Calculated properties

Q: What does r2SCAN+rVV10 give for the (11-23) surface plane of ordered Cd0.8Zn0.2Te in R3m, #160?
A: The surface energy is 0.44 J/m^2.

Task: estimate the r2SCAN+rVV10 result for BiIr2Te3 in P-3m1.
Answer: mass per unit volume 10.84 g/cm³, decomposition energy (negative if stable) 71 meV/atom, E_coh 4.41 eV atom⁻¹ and N(EF) 0.14 per eV per atom

Q: What does r2SCAN+rVV10 give for the (021) surface plane of alpha-NF3?
A: The surface energy is 0.11 J/m^2.

Task: estimate the strained cells' stresses (r2SCAN) result for AuGaTe2 in Ibam (temperature: 600, bands: hse06, carriers: electrons, doping: 19).
Answer: P-wave modulus M as provided to AMSET 35 GPa

Task: estimate the r²SCAN result for MnFeCoNiB4 in Pmm2, #25.
Answer: bulk modulus K 264 GPa

Q: What does PBEsol with the coupling to phonons give for V5WSi2 in P-4m2, #115?
A: The electronic heat capacity coefficient γel is 56.08 mJ/(mol K²).

Task: estimate the HSE result for K3WN3 in C2/m, #12.
Answer: calculated VBM–CBM gap 2.14 eV

Q: What does r²SCAN give for the (10-2) surface plane of Tl2Cd2O3 in P2_1/c, #14 (remark: perhaps lowered by a distortion)?
A: The surface energy is 0.23 J/m^2.

Task: estimate the r²SCAN result for the (211) surface plane of inverse perovskite Ca3SnO.
Answer: surface energy 0.99 J/m^2

Q: What does Boltzmann equation in r2SCAN give for Ba2Te7O16 in C2, #5 (temperature: 300)?
A: The average phonon broadening relative to mode frequency at 300 K from the BTE with the r2SCAN functional is 18.75 %.

Task: estimate the r²SCAN result for ζ-V2O5.
Answer: ΔEf -2.46 eV atom⁻¹
In experiments on V2O5 (Pmmn), the formation enthalpy is -1550 kJ/mol (298 K, Kubaschewski thermochemical tables).

Task: estimate the r2SCAN+rVV10 result for NiAs-type MgSe in P63/mmc.
Answer: bulk modulus K 68 GPa
In the lab, MgSe (Fm-3m) shows a bulk modulus of 62.8 GPa (powder, energy-dispersive X-ray diffraction under pressure).

Task: estimate the r2SCAN+DMFT at 600 K with no U on the anions and a fixed double counting, paramagnetic, from the conductivity under 0.5 eV result for MgHf3Co4Sb4 in P-43m, #215 (double counting: fixed, bands: r2scan, kelvin: 600, wavelength: 5000).
Answer: plasma energy from the DMFT conductivity integrated up to 0.5 eV 2.72 eV

Task: estimate the r²SCAN result for LiBiS2 in R-3m, #166.
Answer: ε_inf 8.66, lowest optical phonon frequency ω_opt(Γ) 55 cm-1, top of the phonon spectrum at Γ with the LO–TO correction applied 332 cm-1 and mean infrared-active phonon frequency 57 cm-1

Task: estimate the r²SCAN result for DyNiAl4 in Cmcm, #63.
Answer: bulk modulus K 102 GPa

Task: estimate the HSE result for Pb7Mn2Si6O21 in R32, #155.
Answer: calculated direct band gap 3.65 eV

Q: What does Boltzmann equation in PBEsol give for BeO in F-43m (temperature: 300, grain: 20)?
A: The PBEsol-BTE ⟨κ_lat⟩ at 300 K is 426.15 W/mK, the PBEsol Boltzmann-transport lattice thermal conductivity κl along the lowest-κ direction at 300 K is 426.15 W/mK, the PBEsol-BTE phonon thermal conductivity anisotropy factor (maximum/minimum) at T = 300 K is 1.00, the phonon ⟨Γ/ω⟩ at 300 K (PBEsol, BTE) is 0.17 %, the fraction of lattice thermal conductivity due to wave-like tunneling at 300 K from the Boltzmann transport equation with PBEsol is 0.24 % and the directionally averaged κL at 300 K for 20 nm grains from the PBEsol phonon BTE is 62.88 W/mK.
In experiments on BeO (P63mc), the thermal conductivity is 2.5 W/(cm K) (approximate).

Q: What does Boltzmann equation in r2SCAN give for AgGaSi2As4 in I-4, #82 (temperature: 300, grain: 50)?
A: The orientation-averaged phonon thermal conductivity at 300 K from r²SCAN Boltzmann transport calculations is 10.35 W/mK, the r2SCAN BTE phonon thermal conductivity κph in the direction of poorest heat conduction at 300 K is 8.64 W/mK, the r2SCAN Boltzmann-transport lattice thermal conductivity anisotropy (highest/lowest direction) at 300 K is 1.30, the average phonon broadening relative to mode frequency at 300 K from the BTE with the r2SCAN functional is 0.74 %, the proportion of κL due to wave-like phonon tunnelling at 300 K (Boltzmann equation, r2SCAN) is 0.73 % and the mean phonon thermal conductivity κph at 300 K and 50 nm grain size calculated with the r2SCAN functional is 3.4 W/mK.

Q: What does derived from displacements and Berry phases for the dielectric response (r2SCAN+U) give for TiV2O6 in Amm2, #38?
A: The mean infrared-active phonon frequency is 125 cm-1.

Task: estimate the r²SCAN result for the (130) surface plane of TiMo2C2 in Cmcm, #63.
Answer: WF 3.91 eV

Q: What does Boltzmann equation in r2SCAN give for KYMg4S6 in R-3m (temperature: 300)?
A: The orientation-averaged phonon thermal conductivity at 300 K from r²SCAN Boltzmann transport calculations is 9.12 W/mK, the κ_lat along the lowest-conductivity axis (T = 300 K, r²SCAN) is 3.25 W/mK, the κL,max/κL,min (r2SCAN, 300 K) is 3.7, the r2SCAN average phonon linewidth-to-frequency ratio at 300 K is 1.0 % and the proportion of κL due to wave-like phonon tunnelling at 300 K (Boltzmann equation, r2SCAN) is 1.78 %.

Task: estimate the HSE06, with r2SCAN's spin-orbit correction result for Li3Ag3PbBr8 in R3m, #160 (wavelength: 266, thickness: 1200, diameter: 40, bias: 3, gap: HSE06, bands: semilocal).
Answer: calculated photodiode band gap 3.13 eV

Task: estimate the rev-vdW-DF2 result for BiSbB3N3 in P3, #143.
Answer: atomic volume 17.9 Å3/atom

Task: estimate the r2SCAN0 result for NaHoF4 in C2/m (remark: 4f levels left out).
Answer: calculated direct band gap 10.68 eV

Task: estimate the r2SCAN with the gap of HSE06, with independent particles result for ordered Ga0.5Al0.5I2 in Pnna, #52.
Answer: film extinction coefficient at 193 nm 1.12 and film n at 193 nm 2.14

Q: What does r2SCAN+rVV10 give for the (001) surface plane of TeO2 in Pbca, #61?
A: The valence band maximum below the vacuum level is 6.19 eV.

Task: estimate the r²SCAN result for PbAl2Te4 in I422, #97.
Answer: calculated direct band gap 1.36 eV

Q: What does AMSET without the carriers' screening of phonons (r2SCAN's bands fitted to HSE06's, with spin-orbit coupling) give for LaCuTeSe in P2_1/c, #14?
A: The AMSET-calculated hole mobility μh at 600 K is 31 cm2/V·s, the maximum p-type power factor at 600 K from AMSET is 7.6 μW/(cm K²), the AMSET thermopower at 600 K for 10¹⁹ cm⁻³ hole doping is 271 μV/K, the maximum p-type thermoelectric figure of merit at 600 K (assumed κL) is 0.24, the second-best-axis μp at 600 K computed with AMSET is 31 cm2/V·s and the Fröhlich scattering rate for holes in the pristine material at 600 K is 124.1 per ps.

Task: estimate the r2SCAN+rVV10 result for ScOBr in Pnma.
Answer: dn_avg/dP 33.16 10⁻³ per GPa, stress-optical constant C_max 8.26 per TPa, maximum M2 (longitudinal acoustic mode) 49.81 10⁻¹⁵ s³/kg and largest Brillouin scattering figure of merit n⁷p²/ρv 697 10⁻⁹ m² s/kg

Task: estimate the r2SCAN+U result for VF2 in Pmn2_1, #31.
Answer: atomic volume 12.8 Å3/atom
As measured, VF2 (P42/mnm) has a volume of 12.44 Å³/atom (diffraction).

Q: What does r²SCAN give for Ti2MnNi3Sb3 in C2, #5?
A: The modulus of elasticity in shear is 66 GPa and the Young's modulus E is 169 GPa.

Q: What does AMSET without the carriers' screening of phonons (r2SCAN's bands fitted to HSE06's, with spin-orbit coupling) give for ordered Mg0.25Hg0.75As4 in P-1, #2?
A: The AMSET thermopower at n = 10¹⁹ cm⁻³ and T = 600 K is -388 μV/K and the electron POP scattering rate at 600 K (undoped crystal) is 71.2 per ps.